* Ag3InP2O8 (C2/m): r²SCAN volume 12.7 Å³/atom
* CaCo₂P₂ (I4/mmm): PET-OMat-S (machine-learned potential) volume 14.2 Å³/atom
* wurtzite magnesium sulfide: GGA-PBEsol volume 22.5 Å³/atom; vs experiment: MgS (Fm-3m): volume 17.61 Å³/atom (diffraction)
* C₂MoNb (P-62m): GGA-PBEsol volume 10.7 Å³/atom
* As₈Cd₄Ge₃Sn (C2): r²SCAN volume 26.1 Å³/atom
* Al₂BaLaO₆ (P4/mmm): SevenNet-l3i5 (machine-learned potential) volume 11.8 Å³/atom
* Cl₂CsK₄O₂Rb (P4/m): optB88-vdW volume 28.4 Å³/atom
* V2Co2Au (P4/mbm): MACE-MPA-0 (machine-learned potential) volume 12.9 Å³/atom